{"compound": "cubic Hf4N", "space_group": "Pm-3m", "method": "DFT (LDA)", "remark": "without LO-TO splitting", "highest optical phonon frequency at Γ [cm⁻¹]": 529}
{"compound": "orthorhombic ordered In0.6Al0.4As0.4P0.6", "space_group": "Imm2", "method": "DFT (r2SCAN)", "mass per unit volume [g/cm^3]": 4.343, "mean distance to the closest neighbouring atom [Å]": 2.492, "cell parameter a [Å]": 4.100, "length of lattice vector b [Å]": 4.110, "lattice parameter c [Å]": 29.09, "average P-site bond length (4 nearest neighbors) [Å]": 2.483}
{"compound": "orthorhombic Al2S2Se", "space_group": "Imm2", "system": "in the unit cell of Ga2S2Se", "method": "BEEF-vdW", "theoretical direct gap E_g,dir [eV]": 1.552}
{"compound": "orthorhombic ZnBeSeTe", "space_group": "Pmm2", "method": "hybrid DFT (HSE06)", "theoretical direct gap E_g,dir [eV]": 2.335}
{"compound": "β-titanium tribromide", "system": "under 2 GPa", "method": "MS-PBEl", "remark": "doubtful: the k-mesh, or the interpolation on it, may be too coarse", "net spin moment [Bohr magnetons per atom]": 0.04}
{"compound": "HfTiSe2Te2", "space_group": "Pm", "system": "on the lattice of HfZrSe2Te2", "method": "r2SCAN+D3(BJ)", "lowest zone-center optical phonon frequency (negative if imaginary) [cm⁻¹]": 62.25}
{"compound": "rhombohedral CrMo2VO6", "space_group": "R3", "system": "under 8 GPa", "method": "DFT (r2SCAN)", "lowest zone-center optical phonon frequency (negative if imaginary) [cm⁻¹]": 180.8}
{"compound": "monoclinic SnSrTe2", "space_group": "Cm", "method": "hybrid DFT (HSE06)", "E_f [eV/atom]": -1.10}
{"compound": "LaSc2N", "space_group": "R-3m", "system": "on the lattice of YSc2N", "method": "rev-vdW-DF2", "D(E) averaged from about 0.2 eV below to about 0.2 eV above E_F [states/eV per atom]": 1.135, "mean Fermi velocity ⟨v_F⟩ [10⁵ m/s]": 2.581}
{"compound": "rhombohedral Pb2AlNaO6", "space_group": "R3", "method": "DFT-PBEsol", "E_f [eV/atom]": -1.56}
{"compound": "Au4In7Sn", "space_group": "P-43m", "method": "MS-PBEl", "V/N [A^3/atom]": 23.6}
{"compound": "tetragonal AlCoGe", "space_group": "P4/nmm", "system": "ε_biax = +2% in the (110) plane, all other strains zero", "method": "hybrid DFT (HSE06)", "lowest zone-center optical phonon frequency (negative if imaginary) [cm⁻¹]": 137.2}
{"compound": "Zn2OS", "space_group": "I-42d", "method": "MACE-MPA-0 (machine-learned potential)", "bulk modulus B [GPa]": 86}
{"compound": "Ca2AgAl7", "space_group": "P4mm", "method": "r2SCAN+SOC", "V/N [A^3/atom]": 20.6}
{"compound": "D022-GaMn3", "system": "uniaxial strain ε = +1% along [001]", "method": "DFT (r2SCAN)", "D(E) averaged from about 0.2 eV below to about 0.2 eV above E_F [states/eV per atom]": 0.529, "mean Fermi velocity ⟨v_F⟩ [10⁵ m/s]": 3.360, "spin polarization ratio near the Fermi energy [%]": -67.25, "largest on-site spin moment [μB]": 3.798, "E_strain [meV atom⁻¹]": 0.459, "σ (uniaxial, tension positive) [GPa]": 1.216, "observed": "unstrained GaMn3 (I4/mmm): ordered moment = 3 μB (powder, for Mn, neutron diffraction)"}
{"compound": "monoclinic CaMg2I6", "space_group": "C2/m", "method": "rVV10", "E_f [eV/atom]": -1.59}
{"compound": "orthorhombic Na2POF5", "space_group": "Imm2", "method": "DFT (r2SCAN)", "V/N [A^3/atom]": 14.5}
{"compound": "tetragonal SnGe2", "space_group": "I41/amd", "method": "DFT-PBEsol", "D(E) averaged from about 0.2 eV below to about 0.2 eV above E_F [states/eV per atom]": 0.085}
{"compound": "MnNi5", "space_group": "Cmmm", "method": "DFT (LDA)", "D(E) averaged from about 0.2 eV below to about 0.2 eV above E_F [states/eV per atom]": 1.403, "spin polarization ratio near the Fermi energy [%]": -15.25, "largest on-site spin moment [μB]": 2.932}
{"compound": "trigonal BaPBiO6", "space_group": "P312", "method": "hybrid DFT (HSE06)", "E_f [eV/atom]": -1.79}
{"compound": "Ga5PAs3Sb", "space_group": "Imm2", "system": "on the lattice of Al5PAs3Sb", "method": "vdW-DF", "theoretical direct gap E_g,dir [eV]": 0.354}
{"compound": "Sr4Sb2O", "space_group": "I4mm", "method": "DD-RSH-CAM", "theoretical band gap [eV]": 1.81}
{"compound": "Na2ScPS4", "space_group": "P2/m", "method": "r2SCAN+D3(BJ)-ATM", "V/N [A^3/atom]": 19.1}
{"compound": "LaAgTe2", "space_group": "P-421m", "method": "MACE-MPA-0+D3(BJ) (machine-learned potential)", "bulk modulus B [GPa]": 33}
{"compound": "orthorhombic ordered Sn0.6Si0.4", "space_group": "Imm2", "system": "uniaxial strain ε = -1% along [010]", "method": "DFT (r2SCAN)", "remark": "without LO-TO splitting", "highest optical phonon frequency at Γ [cm⁻¹]": 382}
{"compound": "triclinic ZnMnHg2S2Se2", "space_group": "P1", "system": "under biaxial strain of +1.5% in the (001) plane", "method": "PBEsol+DMFT", "theoretical band gap [eV]": 0.88}
{"compound": "In4N2PAs", "space_group": "Pm", "system": "+6.75% shear strain between [010] and [001]", "method": "PET-OMAD-S (machine-learned potential)", "remark": "without LO-TO splitting", "highest optical phonon frequency at Γ [cm⁻¹]": 486}
{"compound": "tetragonal Ga2MgSiSb4", "space_group": "I-42m", "method": "DFT (r2SCAN)", "lowest zone-center optical phonon frequency (negative if imaginary) [cm⁻¹]": 56.41}
{"compound": "hexagonal Zn3PdPt2Zr3", "space_group": "P-62m", "method": "DFT-PBEsol", "E_f [eV/atom]": -0.77}
{"compound": "tetragonal AlZnIr2", "space_group": "P4/mmm", "method": "DFT (r2SCAN)", "remark": "doubtful", "mean Fermi velocity ⟨v_F⟩ [10⁵ m/s]": 10.75}
{"compound": "SrMgC2O6", "space_group": "R-3", "system": "+2% biaxial strain in the (0001) plane, other dimensions held", "method": "DFT (r2SCAN)", "E_strain [meV atom⁻¹]": 7.216, "average in-plane stress (tensile positive) [GPa]": 4.811}
{"compound": "monoclinic Ge7C", "space_group": "Cm", "method": "DFT-PBEsol", "D(E) averaged from about 0.2 eV below to about 0.2 eV above E_F [states/eV per atom]": 0.076}